Simulation summary

According to rVV10, BaMn2P2 (I4/mmm) has a volume of 18.9 Å^3/atom. Experiment gives it a volume of 21.29 Å³/atom (diffraction).